Relaxed structures from a DFT study of Sr on Mg's site in MgAl2O4 (Fd-3m)

They can include metastable forms and reference structures, such as a clean host or a free molecule. Learned potentials proposed many of the starting structures, and made any amorphous part.

A periodic cell (Al24Mg11O48Sr), relaxed in r2SCAN with forces of up to 0.22 eV/Å left:
84
Lattice="-8.0847 -4.0424 4.0424 -4.0424 4.0424 8.0847 -4.0424 8.0847 -4.0424" pbc="T T T"
Al -4.077 6.028 -1.991
Al -6.114 8.053 -1.987
O -6.01 6.133 -1.88
O -9.859 3.807 -0.253
O -4.186 6.127 -0.06
O -6.009 7.943 -0.063
Al -2.066 2.056 -0.034
Al -8.036 4.002 -0.034
Al -6.083 6.047 0.017
O -3.946 1.911 0.106
O -6.167 4.132 0.122
O -7.997 5.929 0.128
Mg -7.04 1.008 0.993
Sr -11.117 5.036 1.006
Mg -7.086 9.104 1.003
O -3.949 0.111 1.906
O -10.23 1.943 1.892
O -2.127 1.906 1.904
O -7.983 4.145 1.909
O -6.171 5.935 1.929
Al -10.114 0.027 2.008
Al -4.042 2.023 2.021
Al -6.07 4.029 2.03
Al -10.074 8.122 2.049
O -8.213 -0.057 2.081
O -5.951 2.123 2.136
O -4.157 3.921 2.14
Al -8.043 6.084 2.056
O -8.155 8.019 2.155
O -12.376 3.807 2.264
O -9.87 6.294 2.252
Mg -5.045 -1.018 3.033
Mg -9.091 3.016 3.032
Mg -5.06 7.08 3.03
O -8.319 -1.781 3.802
O -10.04 -0.056 3.909
O -4.154 2.13 3.93
O -5.952 3.921 3.937
Al -8.112 0.043 4.01
Al -6.058 2.012 4.039
Al -4.047 4.039 4.042
O -8.149 6.197 3.973
O -9.967 8.019 3.968
Al -8.075 8.108 4.047
Al -12.156 4.002 4.086
O -10.213 4.144 4.14
O -11.995 5.929 4.126
Al -10.066 6.085 4.079
O -6.171 8.206 4.144
O -6.176 0.098 4.156
O -7.967 1.917 4.155
O -7.963 10.03 4.159
Mg -7.072 5.036 5.05
Mg -11.119 9.104 5.037
Mg -11.129 1.008 5.082
O -7.966 0.098 5.947
O -6.172 1.918 5.95
O -12 4.132 5.956
O -3.923 4.16 5.954
O -10.193 5.935 5.952
Al -12.106 6.047 6.039
Al -14.11 8.054 6.009
O -7.978 8.206 5.952
Al -8.083 2.012 6.064
Al -10.092 4.029 6.052
O -14.003 6.133 6.113
O -5.995 6.202 6.127
O -12.186 7.943 6.114
O -9.986 2.123 6.171
O -8.185 3.921 6.17
Mg -9.09 -1.018 7.077
Mg -5.055 3.034 7.067
Mg -9.093 7.08 7.062
O -12.183 6.127 7.937
O -8.191 2.13 7.969
O -9.982 3.921 7.966
Al -14.113 6.028 8.045
Al -10.1 2.023 8.08
Al -8.079 4.039 8.075
O -10.216 0.111 8.174
O -12.015 1.911 8.176
O -6.167 4.16 8.198
O -10.218 1.906 9.995
Al -12.156 2.056 10.056

A periodic cell (Al24Mg11O48Sr, charge +2), relaxed in r2SCAN with forces of up to 0.25 eV/Å left:
84
Lattice="-8.0847 -4.0424 4.0424 -4.0424 4.0424 8.0847 -4.0424 8.0847 -4.0424" pbc="T T T"
Al -4.076 6.018 -2.036
O -6.002 6.116 -1.927
O -9.958 3.817 -0.207
O -4.175 6.11 -0.12
O -5.994 7.919 -0.106
Al -2.027 2.031 -0.022
Al -8.089 3.992 -0.021
Al -6.063 6.038 -0.037
O -3.921 1.911 0.111
O -6.216 4.152 0.117
O -8.058 5.959 0.175
Mg -7.053 0.992 0.996
Mg -7.073 9.102 0.957
Sr -10.849 5.255 1.216
O -3.918 0.117 1.897
O -10.256 1.887 1.868
O -2.095 1.91 1.909
O -8.063 4.226 1.919
O -6.089 5.946 1.896
Al -2.031 -0.01 2.007
Al -4.01 2.025 2.006
Al -6.018 4.036 1.993
O -8.204 -0.092 2.088
O -5.96 2.153 2.09
O -4.133 3.921 2.115
Al -7.849 6.095 2.05
O -8.213 7.957 2.105
O -12.313 3.835 2.175
O -10.265 6.863 2.814
Mg -5.03 -0.998 2.976
Mg -9.105 2.968 2.99
Mg -4.993 7.046 3.058
O -8.254 -1.842 3.857
O -10.026 -0.083 3.891
O -4.176 2.13 3.908
O -5.953 3.97 3.877
O -8.213 6.149 3.911
O -10.007 7.928 3.881
Al -8.132 0.041 3.981
Al -6.078 2.102 3.954
Al -4.021 4.04 4.024
Al -7.991 8.062 4.025
O -6.166 0.107 4.106
O -7.955 1.938 4.107
Al -12.178 3.971 4.068
O -10.22 4.1 4.121
O -6.163 8.155 4.121
O -8.018 9.93 4.116
O -12.021 5.882 4.213
Al -10.061 5.869 4.312
Mg -11.113 0.999 5.052
Mg -7.056 5.022 5.061
Mg -11.225 9.121 5.077
O -7.97 0.189 5.892
Al -6.015 0.288 5.877
O -6.157 2.041 5.898
O -3.919 4.147 5.924
O -8.02 8.147 5.899
Al -8.116 2.059 6.024
O -11.996 4.099 5.965
Al -14.149 8.038 6.029
Al -6.067 8.063 6.045
Al -10.13 3.966 6.144
O -10.207 5.897 6.063
Al -12.166 6.008 6.09
O -5.967 6.174 6.136
O -10.001 2.113 6.171
O -8.226 3.941 6.155
O -14.044 6.108 6.15
O -12.216 7.919 6.158
Mg -9.042 -1.006 7.068
Mg -5.012 3.092 7.09
Mg -9.083 7.083 7.126
O -8.175 2.129 7.934
O -9.979 3.891 8.006
O -12.234 6.128 7.979
Al -10.084 1.989 8.096
Al -8.071 4.047 8.075
Al -14.148 6.019 8.054
O -10.185 0.085 8.183
O -11.979 1.89 8.192
O -6.174 4.159 8.184
O -10.187 1.877 10.003
Al -12.125 2.022 10.081

A periodic cell (Al24Mg11O48Sr, charge +1, atomic moments summing to 0.9 μB), relaxed in r2SCAN with forces of up to 0.22 eV/Å left:
84
Lattice="-8.0847 -4.0424 4.0424 -4.0424 4.0424 8.0847 -4.0424 8.0847 -4.0424" pbc="T T T"
Al -4.073 6.038 -1.995
O -5.995 6.147 -1.886
O -4.175 6.145 -0.074
O -6.003 7.949 -0.066
Al -2.088 2.058 -0.013
Al -7.983 4 -0.027
Al -6.075 6.058 0.015
O -3.954 1.913 0.113
O -6.148 4.142 0.121
O -8.006 5.922 0.119
Sr -11.061 5.001 0.928
Mg -7.038 1.003 1.012
Mg -7.097 9.097 1
O -3.947 0.117 1.91
O -10.218 1.945 1.881
O -2.139 1.914 1.908
O -7.992 4.148 1.9
O -6.178 5.939 1.923
Al -10.117 0.022 2.018
Al -4.051 2.029 2.027
Al -6.063 4.035 2.037
Al -8.046 6.087 2.05
O -8.214 -0.069 2.096
Al -2.069 -0.013 2.052
O -5.958 2.132 2.142
O -4.159 3.93 2.141
O -12.362 3.844 2.249
O -8.168 8.009 2.154
O -9.897 6.299 2.258
Mg -5.046 -1.002 3.029
Mg -9.094 3.025 3.041
Mg -5.053 7.064 3.025
O -8.342 -1.764 3.825
O -10.047 -0.052 3.909
O -4.161 2.135 3.937
O -5.956 3.932 3.941
Al -8.118 0.066 4.027
Al -6.064 2.021 4.044
Al -4.053 4.039 4.038
O -8.166 6.191 3.967
O -9.971 8.019 3.973
Al -12.154 4.016 4.081
O -10.217 4.156 4.144
O -12.004 5.941 4.141
Al -10.081 6.088 4.089
Al -8.083 8.102 4.051
O -6.17 8.179 4.148
O -6.184 0.097 4.161
O -7.972 1.929 4.159
O -7.95 10.032 4.152
Mg -11.117 9.117 5.04
Mg -11.132 1.017 5.082
Mg -7.079 5.036 5.056
O -7.973 0.111 5.95
O -6.176 1.922 5.953
O -12.005 4.134 5.956
O -3.915 4.158 5.97
O -10.196 5.941 5.96
Al -12.099 6.035 6.039
O -7.975 8.212 5.95
Al -6.048 0.049 6.094
Al -8.088 2.023 6.07
Al -10.095 4.03 6.061
O -14.001 6.127 6.115
O -5.989 6.196 6.144
O -12.186 7.94 6.124
O -9.991 2.131 6.174
O -8.191 3.928 6.179
Mg -9.089 -1.018 7.065
Mg -5.067 3.034 7.069
Mg -9.083 7.08 7.064
O -13.845 7.787 7.784
O -12.178 6.123 7.938
O -8.197 2.134 7.976
O -9.991 3.922 7.975
Al -14.109 5.971 8.046
Al -10.102 2.028 8.076
Al -8.087 4.042 8.083
O -10.217 0.111 8.163
O -12.014 1.908 8.186
O -6.167 4.167 8.203
Al -10.072 -0.036 10.002
O -10.22 1.893 10.014
Al -12.154 2.052 10.052

A periodic cell (Al52Mg25O104Sr), relaxed in r2SCAN with forces of up to 0.19 eV/Å left:
182
Lattice="12.1271 4.0424 0 4.0424 0 12.1271 0 -12.1271 4.0424" pbc="T T T"
Mg 9.062 0.996 1.005
O 1.904 -2.117 1.908
O 9.972 -2.102 1.895
O 4.14 0.121 1.905
O 12.236 0.102 1.913
Al 2.026 -4.033 2.027
Al 8.066 -2.008 2.012
Al 6.051 0.001 2.028
O 3.936 -4.148 2.133
O 6.157 -1.906 2.133
O 7.952 -0.108 2.138
Al 12.089 1.975 2.06
O 10.156 2.077 2.161
Mg 7.079 -5.041 3.021
Mg 3.043 -1.019 3.04
Mg 11.096 -1.006 3.032
O 11.882 -5.815 3.796
O 6.175 -8.192 3.925
O 3.937 -5.953 3.929
O 2.136 -4.153 3.932
O 10.16 -4.093 3.9
O 7.954 -1.906 3.929
O 6.155 -0.113 3.938
Al 8.086 -8.088 4.034
Al 2.027 -6.064 4.035
Al 10.056 -6.026 4.004
Al 4.044 -4.044 4.045
Al 12.093 -3.989 4.004
Al 6.055 -2.022 4.045
O 11.984 2.075 3.99
O 8.181 -6.174 4.148
O 12.239 -2.113 4.148
Al 8.065 -0.004 4.054
O 1.911 0.115 4.144
Al 10.077 1.999 4.067
O 4.141 -10.216 4.158
O 1.909 -7.978 4.155
O 10.001 -7.968 4.153
O 5.953 -3.935 4.15
O 4.151 -2.137 4.159
O 9.972 0.091 4.169
O 8.167 1.898 4.176
Mg 5.078 -7.053 5.044
Sr 1.008 -11.116 5.053
Mg 9.073 -3.007 5.056
Mg 5.072 1.009 5.085
Mg 13.146 0.988 5.071
O 8.179 -7.976 5.949
O 1.914 -6.159 5.949
O 10.004 -6.18 5.943
O 12.246 -3.939 5.943
O 5.965 -10.21 5.953
O 4.153 -3.938 5.957
O 5.954 -2.135 5.958
O 8.179 0.099 5.969
O 9.976 1.894 5.977
Al 4.092 -10.066 6.1
Al 10.054 -8.12 6.097
Al 2.059 -8.033 6.097
Al 8.089 -6.06 6.063
Al 6.068 -4.045 6.061
Al 4.044 -2.026 6.067
Al 12.126 -2.024 6.064
Al 2.028 -0.004 6.058
Al 10.097 -0.01 6.07
Al 8.074 2.016 6.081
O 3.989 -8.136 6.204
O 6.184 -5.947 6.175
O 7.981 -4.154 6.166
O 2.134 -1.913 6.171
O 10.22 -1.918 6.172
O 3.933 -0.116 6.175
O 12.015 -0.119 6.177
O 2.267 -9.858 6.307
O 11.88 -8.327 6.309
Mg 7.072 -9.092 7.094
Mg 3.039 -5.056 7.083
Mg 11.117 -5.051 7.074
Mg 7.073 -1.024 7.085
O 3.992 -9.962 8.033
O 10.159 -8.224 8.029
O 2.163 -8.137 8.03
O 7.984 -5.951 7.969
O 6.186 -4.152 7.965
O 3.929 -1.911 7.975
O 12.023 -1.914 7.97
O 10.223 -0.119 7.971
Al 2.062 -10.07 8.134
Al 4.068 -8.056 8.112
Al 12.093 -8.122 8.134
Al 6.076 -6.053 8.092
Al 8.097 -4.046 8.074
Al 10.115 -2.03 8.077
Al 4.036 -0.001 8.087
Al 12.128 -0.002 8.079
Al 14.144 2.022 8.079
O 5.976 -7.955 8.218
O 12.249 -6.183 8.181
O 4.172 -6.147 8.213
O 10.006 -3.94 8.183
O 8.211 -2.146 8.175
O 5.949 0.114 8.184
O 14.039 0.113 8.189
O 12.232 1.912 8.186
Mg 9.073 -7.066 9.115
Mg 5.049 -3.049 9.072
Mg 13.133 -3.008 9.116
Mg 9.116 1.018 9.074
O 12.24 -7.975 10.008
O 4.167 -7.947 10.021
O 5.967 -6.153 10.011
O 14.042 -6.173 10.01
O 8.212 -3.949 9.978
O 10.014 -2.146 9.978
O 4.152 0.118 10.002
O 12.232 0.113 9.989
O 14.031 1.917 9.987
Al 6.07 -8.069 10.124
Al 12.126 -6.06 10.097
Al 4.05 -6.041 10.115
Al 10.113 -4.05 10.092
Al 8.107 -2.041 10.082
Al 6.095 -0.031 10.058
Al 14.145 0.012 10.102
Al 12.123 2.023 10.097
O 6.174 -9.984 10.238
O 7.973 -8.193 10.236
O 10.22 -5.957 10.209
O 12.018 -4.155 10.205
O 3.929 -4.132 10.218
O 6.201 -1.961 10.161
O 14.26 -1.887 10.216
O 8.027 -0.135 10.161
O 10.215 2.137 10.211
Mg 3.03 -9.071 11.118
Mg 11.106 -9.101 11.11
Mg 7.09 -5.037 11.118
Mg 11.104 -1.007 11.099
Mg 15.148 3.024 11.107
O 6.306 -0.238 11.882
O 7.971 -9.989 12.032
O 6.177 -8.185 12.034
O 14.257 -8.198 12.013
O 3.924 -5.924 12.015
O 12.014 -5.949 12.002
O 10.218 -4.158 12.004
O 8.029 -1.963 11.987
O 14.251 -0.089 12.012
O 12.011 2.134 12.008
Al 6.065 -10.095 12.138
Al 8.088 -8.077 12.135
Al 10.111 -6.062 12.121
Al 4.034 -4.023 12.125
Al 12.119 -4.032 12.112
Al 6.099 -2.063 12.093
Al 14.136 -1.998 12.119
Al 8.131 -0.031 12.091
O 4.149 -10.212 12.224
O 10.001 -7.972 12.235
O 8.2 -6.165 12.237
O 5.953 -3.937 12.241
O 14.021 -3.904 12.214
O 4.158 -2.112 12.247
O 12.221 -2.114 12.222
O 10.005 0.117 12.236
Mg 13.118 -7.079 13.111
Mg 5.056 -7.038 13.118
Mg 9.115 -3.051 13.14
O 5.944 -10.217 14.049
O 8.201 -7.964 14.039
O 10.002 -6.167 14.035
O 12.213 -3.91 14.016
Al 4.003 -10.066 14.098
Al 10.109 -8.079 14.144
Al 8.091 -6.057 14.146
Al 14.123 -4.012 14.122
O 3.902 -8.133 14.201
O 14.201 -5.92 14.2
O 12.018 -8.194 14.253
O 6.18 -5.944 14.257
Mg 7.083 -9.083 15.148
Al 10.099 -10.097 16.163

A periodic cell (Al24Mg11O48Sr), relaxed in HSE06 with forces of up to 0.14 eV/Å left:
84
Lattice="-8.0847 -4.0424 4.0424 -4.0424 4.0424 8.0847 -4.0424 8.0847 -4.0424" pbc="T T T"
Al -4.077 6.028 -1.991
Al -6.114 8.053 -1.987
O -6.01 6.133 -1.88
O -9.859 3.807 -0.253
O -4.186 6.127 -0.06
O -6.009 7.943 -0.063
Al -2.066 2.056 -0.034
Al -8.036 4.002 -0.034
Al -6.083 6.047 0.017
O -3.946 1.911 0.106
O -6.167 4.132 0.122
O -7.997 5.929 0.128
Mg -7.04 1.008 0.993
Sr -11.117 5.036 1.006
Mg -7.086 9.104 1.003
O -3.949 0.111 1.906
O -10.23 1.943 1.892
O -2.127 1.906 1.904
O -7.983 4.145 1.909
O -6.171 5.935 1.929
Al -10.114 0.027 2.008
Al -4.042 2.023 2.021
Al -6.07 4.029 2.03
Al -10.074 8.122 2.049
O -8.213 -0.057 2.081
O -5.951 2.123 2.136
O -4.157 3.921 2.14
Al -8.043 6.084 2.056
O -8.155 8.019 2.155
O -12.376 3.807 2.264
O -9.87 6.294 2.252
Mg -5.045 -1.018 3.033
Mg -9.091 3.016 3.032
Mg -5.06 7.08 3.03
O -8.319 -1.781 3.802
O -10.04 -0.056 3.909
O -4.154 2.13 3.93
O -5.952 3.921 3.937
Al -8.112 0.043 4.01
Al -6.058 2.012 4.039
Al -4.047 4.039 4.042
O -8.149 6.197 3.973
O -9.967 8.019 3.968
Al -8.075 8.108 4.047
Al -12.156 4.002 4.086
O -10.213 4.144 4.14
O -11.995 5.929 4.126
Al -10.066 6.085 4.079
O -6.171 8.206 4.144
O -6.176 0.098 4.156
O -7.967 1.917 4.155
O -7.963 10.03 4.159
Mg -7.072 5.036 5.05
Mg -11.119 9.104 5.037
Mg -11.129 1.008 5.082
O -7.966 0.098 5.947
O -6.172 1.918 5.95
O -12 4.132 5.956
O -3.923 4.16 5.954
O -10.193 5.935 5.952
Al -12.106 6.047 6.039
Al -14.11 8.054 6.009
O -7.978 8.206 5.952
Al -8.083 2.012 6.064
Al -10.092 4.029 6.052
O -14.003 6.133 6.113
O -5.995 6.202 6.127
O -12.186 7.943 6.114
O -9.986 2.123 6.171
O -8.185 3.921 6.17
Mg -9.09 -1.018 7.077
Mg -5.055 3.034 7.067
Mg -9.093 7.08 7.062
O -12.183 6.127 7.937
O -8.191 2.13 7.969
O -9.982 3.921 7.966
Al -14.113 6.028 8.045
Al -10.1 2.023 8.08
Al -8.079 4.039 8.075
O -10.216 0.111 8.174
O -12.015 1.911 8.176
O -6.167 4.16 8.198
O -10.218 1.906 9.995
Al -12.156 2.056 10.056

A periodic cell (Al24Mg11O48Sr, charge +1, net moment 1 μB), relaxed in HSE06 with forces of up to 0.17 eV/Å left:
84
Lattice="-8.0847 -4.0424 4.0424 -4.0424 4.0424 8.0847 -4.0424 8.0847 -4.0424" pbc="T T T"
Al -4.068 6.035 -1.991
Al -6.102 8.044 -1.982
O -5.993 6.138 -1.886
O -9.876 3.822 -0.222
O -4.179 6.134 -0.07
O -5.994 7.946 -0.075
Al -2.173 2.052 0.03
Al -8.041 4.009 -0.022
Al -6.078 6.047 0.016
O -3.985 1.908 0.114
O -6.17 4.136 0.125
O -7.992 5.933 0.128
Sr -11.174 5.116 0.949
Mg -7.034 1.017 0.983
Mg -7.073 9.09 1.012
O -3.937 0.111 1.904
O -10.218 1.942 1.904
O -2.126 1.91 1.904
O -7.97 4.148 1.915
O -6.167 5.935 1.926
Al -10.108 0.071 2.014
Al -4.064 2.011 2.042
Al -6.069 4.031 2.029
O -8.204 -0.069 2.086
O -4.153 3.906 2.14
Al -8.038 6.077 2.055
Al -10.068 8.104 2.054
O -5.956 2.118 2.151
O -12.344 3.823 2.245
O -8.157 8.007 2.157
O -9.87 6.266 2.252
Mg -5.027 -1.014 3.029
Mg -9.094 3.046 3.028
Mg -5.064 7.093 3.007
O -8.424 -1.775 3.698
O -10.036 -0.069 3.918
O -4.155 2.115 3.94
O -5.937 3.92 3.944
Al -8.117 0.113 4.005
Al -6.054 2.014 4.045
Al -4.039 4.02 4.032
O -8.136 6.195 3.986
O -9.964 8.007 3.965
O -6.205 0.069 4.147
Al -12.144 4.009 4.08
O -11.994 5.933 4.13
Al -10.066 6.077 4.084
Al -8.071 8.103 4.051
O -7.967 1.938 4.154
O -10.206 4.148 4.152
O -6.159 8.198 4.163
O -7.958 10.021 4.164
Mg -7.072 5.011 5.05
Mg -11.11 9.09 5.049
Mg -11.139 1.017 5.088
O -7.975 0.069 5.917
O -6.175 1.898 5.947
O -11.997 4.136 5.951
O -3.928 4.176 5.953
O -10.195 5.935 5.955
Al -12.105 6.047 6.044
Al -14.103 8.044 6.019
O -7.958 8.198 5.963
Al -8.077 2.014 6.068
Al -10.093 4.031 6.053
O -14.008 6.138 6.128
O -12.197 7.946 6.128
O -9.971 2.118 6.166
O -8.178 3.919 6.184
O -5.947 6.21 6.175
Mg -9.093 -1.015 7.095
Mg -5.056 3.021 7.066
Mg -9.114 7.093 7.058
O -12.192 6.134 7.942
O -8.182 2.115 7.967
O -9.982 3.906 7.969
O -12.008 1.908 8.137
Al -10.08 2.012 8.058
Al -8.09 4.02 8.083
Al -14.112 6.035 8.054
O -10.218 0.111 8.184
O -6.169 4.177 8.193
Al -12.091 2.052 9.95
O -10.218 1.91 9.997

A periodic cell (Al24Mg11O48Sr, charge +2), relaxed in HSE06 with forces of up to 0.30 eV/Å left:
84
Lattice="-8.0847 -4.0424 4.0424 -4.0424 4.0424 8.0847 -4.0424 8.0847 -4.0424" pbc="T T T"
Al -4.074 6.018 -2.039
O -6.001 6.117 -1.925
O -9.958 3.829 -0.196
O -4.18 6.11 -0.122
O -5.991 7.917 -0.105
Al -2.026 2.031 -0.022
Al -8.092 3.996 -0.018
Al -6.063 6.037 -0.04
O -3.92 1.91 0.11
O -6.215 4.151 0.118
O -8.056 5.959 0.175
Mg -7.056 0.992 0.995
Mg -7.069 9.1 0.96
Sr -10.856 5.268 1.23
O -3.914 0.117 1.893
O -10.254 1.891 1.869
O -2.091 1.911 1.91
O -8.06 4.226 1.92
O -6.094 5.944 1.899
Al -2.029 -0.01 2.007
Al -4.005 2.023 2.006
Al -6.017 4.033 1.994
Al -7.855 6.091 2.047
O -8.211 -0.091 2.09
O -5.955 2.153 2.088
O -4.134 3.918 2.118
O -8.213 7.956 2.1
O -12.309 3.837 2.175
O -10.272 6.89 2.843
Mg -5.022 -0.998 2.976
Mg -9.095 2.967 2.99
Mg -4.992 7.05 3.059
O -8.251 -1.841 3.86
O -10.027 -0.083 3.887
Al -6.073 2.101 3.95
O -4.171 2.131 3.908
O -5.949 3.967 3.878
O -8.212 6.148 3.91
O -10.02 7.909 3.859
Al -8.136 0.041 3.98
Al -4.02 4.039 4.03
Al -7.995 8.066 4.02
O -6.167 0.105 4.096
O -7.95 1.934 4.107
Al -12.181 3.968 4.068
O -10.221 4.091 4.117
O -6.168 8.158 4.12
O -8.016 9.934 4.115
O -12.023 5.873 4.212
Al -10.061 5.851 4.31
Mg -11.115 0.999 5.05
Mg -7.055 5.024 5.06
Mg -11.225 9.121 5.079
O -7.975 0.188 5.887
Al -6.017 0.285 5.86
O -6.158 2.034 5.894
O -3.918 4.15 5.929
O -8.018 8.152 5.893
Al -8.117 2.054 6.025
O -11.991 4.097 5.962
Al -14.147 8.044 6.036
Al -6.071 8.068 6.043
Al -10.127 3.961 6.145
O -10.205 5.893 6.057
Al -12.168 6.007 6.087
O -5.965 6.178 6.139
O -10 2.11 6.174
O -8.224 3.935 6.155
O -14.042 6.114 6.153
O -12.215 7.918 6.16
Mg -9.047 -1.003 7.076
Mg -5.016 3.086 7.087
Mg -9.081 7.085 7.119
O -8.178 2.128 7.935
O -9.977 3.891 8.004
O -12.235 6.132 7.975
Al -10.085 1.989 8.101
Al -8.068 4.045 8.073
Al -14.15 6.025 8.055
O -10.188 0.087 8.188
O -11.98 1.89 8.195
O -6.172 4.159 8.184
O -10.188 1.882 10.006
Al -12.125 2.024 10.083

A periodic cell (Al24Mg11O48Sr, charge +1, net moment 1 μB), relaxed in HSE06 with forces of up to 0.27 eV/Å left:
84
Lattice="-8.0847 -4.0424 4.0424 -4.0424 4.0424 8.0847 -4.0424 8.0847 -4.0424" pbc="T T T"
Al -2.032 4.055 -2.015
Al -4.077 6.042 -1.986
O -5.998 6.145 -1.877
O -4.174 6.15 -0.066
O -6.004 7.954 -0.062
Al -2.064 2.05 -0.019
Al -7.943 4.015 -0.007
Al -6.067 6.068 0.021
O -3.941 1.911 0.109
O -6.134 4.141 0.122
O -8.004 5.913 0.123
Sr -11.049 4.978 0.931
Mg -7.041 1.005 1.016
Mg -7.104 9.099 1.003
O -3.947 0.116 1.908
O -2.139 1.91 1.907
O -10.219 1.952 1.873
O -7.992 4.14 1.893
O -6.184 5.936 1.926
Al -4.044 2.028 2.022
Al -6.058 4.035 2.044
Al -10.092 8.123 2.047
O -8.217 -0.068 2.09
Al -2.069 -0.015 2.051
O -5.953 2.135 2.139
O -4.161 3.933 2.142
Al -8.057 6.09 2.062
O -9.903 6.286 2.247
O -8.168 8.011 2.161
O -12.361 3.842 2.252
Mg -5.042 -1.005 3.027
Mg -9.092 3.02 3.049
Mg -5.053 7.058 3.027
O -8.315 -1.788 3.83
O -10.041 -0.058 3.91
O -4.158 2.14 3.934
O -5.956 3.932 3.941
Al -8.112 0.044 4.022
Al -6.064 2.016 4.043
Al -4.06 4.042 4.031
O -8.171 6.191 3.972
O -9.978 8.021 3.974
Al -12.155 4.019 4.084
O -10.222 4.159 4.146
Al -10.083 6.09 4.079
Al -8.094 8.095 4.053
O -6.175 8.174 4.148
O -6.175 0.1 4.156
O -7.969 1.918 4.155
O -12.014 5.95 4.152
O -7.941 10.04 4.153
Mg -11.12 9.125 5.04
Mg -11.128 1.012 5.078
Mg -7.079 5.042 5.058
O -7.972 0.113 5.948
O -7.973 8.22 5.949
O -6.177 1.917 5.951
O -12.013 4.146 5.965
O -3.906 4.152 5.966
Al -12.103 6.039 6.042
O -10.208 5.952 5.962
Al -8.089 2.02 6.065
Al -10.095 4.037 6.058
O -14.014 6.152 6.133
O -5.99 6.196 6.143
O -12.213 7.955 6.146
O -9.996 2.138 6.17
O -8.194 3.928 6.175
Mg -9.084 -1.022 7.049
Mg -5.068 3.028 7.063
Mg -9.069 7.076 7.06
O -13.834 7.789 7.767
O -12.197 6.143 7.949
O -8.205 2.135 7.973
O -9.993 3.929 7.972
O -10.217 0.113 8.145
Al -10.107 2.04 8.066
Al -8.082 4.044 8.08
Al -14.124 5.94 8.061
O -12.015 1.907 8.191
O -6.167 4.155 8.202
Al -10.092 -0.016 9.956
O -10.215 1.886 10.007
Al -12.162 2.058 10.066

A periodic cell (Al24Mg11O48Sr, charge +1, net moment 1 μB), relaxed in DD-RSH-CAM with forces of up to 0.20 eV/Å left:
84
Lattice="-8.0847 -4.0424 4.0424 -4.0424 4.0424 8.0847 -4.0424 8.0847 -4.0424" pbc="T T T"
Al -2.033 4.051 -2.015
Al -4.081 6.038 -1.981
Al -6.111 8.062 -1.99
O -5.998 6.142 -1.87
O -4.181 6.149 -0.063
O -6.005 7.95 -0.061
Al -2.062 2.046 -0.026
Al -7.923 4.025 -0.004
Al -6.066 6.07 0.024
O -3.934 1.905 0.112
O -6.13 4.143 0.128
O -7.999 5.912 0.129
Mg -7.051 1.015 1.004
Sr -11.077 4.996 0.973
Mg -7.093 9.108 1.012
O -3.938 0.116 1.902
O -10.225 1.948 1.876
O -2.134 1.902 1.899
O -7.988 4.144 1.891
O -6.188 5.93 1.924
Al -4.04 2.023 2.021
Al -6.055 4.033 2.045
Al -10.084 8.126 2.048
O -8.221 -0.068 2.089
O -5.947 2.136 2.139
O -4.161 3.925 2.143
Al -8.053 6.094 2.066
O -8.164 8.013 2.168
O -12.369 3.829 2.26
O -9.892 6.294 2.252
Mg -5.039 -1.006 3.023
Mg -5.051 7.055 3.023
Mg -9.089 3.018 3.051
O -8.312 -1.788 3.817
O -10.032 -0.065 3.905
O -4.158 2.142 3.928
O -5.953 3.922 3.935
Al -8.108 0.043 4.017
Al -6.06 2.009 4.04
Al -4.062 4.041 4.026
O -8.171 6.196 3.972
O -9.974 8.02 3.972
Al -12.158 4.017 4.086
O -10.227 4.163 4.147
Al -10.08 6.091 4.081
Al -8.096 8.092 4.057
O -6.175 0.099 4.157
O -7.963 1.912 4.157
O -12.01 5.947 4.15
O -6.178 8.166 4.152
O -7.943 10.034 4.16
Mg -11.127 9.115 5.048
Mg -11.125 1.009 5.075
Mg -7.077 5.041 5.056
O -7.965 0.11 5.942
O -6.178 1.912 5.945
O -7.971 8.222 5.949
O -12.012 4.154 5.959
O -3.903 4.158 5.955
Al -12.108 6.047 6.042
O -10.214 5.95 5.956
Al -8.086 2.018 6.062
Al -10.096 4.039 6.055
O -5.986 6.198 6.142
O -9.991 2.142 6.171
O -8.197 3.923 6.176
O -14.016 6.176 6.16
O -12.233 7.957 6.163
Mg -9.087 -1.019 7.049
Mg -5.065 3.025 7.059
Mg -9.066 7.071 7.06
O -13.846 7.794 7.774
O -12.224 6.168 7.948
O -8.207 2.137 7.966
O -9.988 3.93 7.966
O -10.222 0.12 8.137
Al -10.106 2.046 8.06
Al -8.078 4.042 8.077
Al -14.137 5.915 8.073
O -12.01 1.904 8.19
O -6.166 4.156 8.203
Al -10.096 -0.004 9.933
O -10.219 1.886 9.996
Al -12.164 2.062 10.06
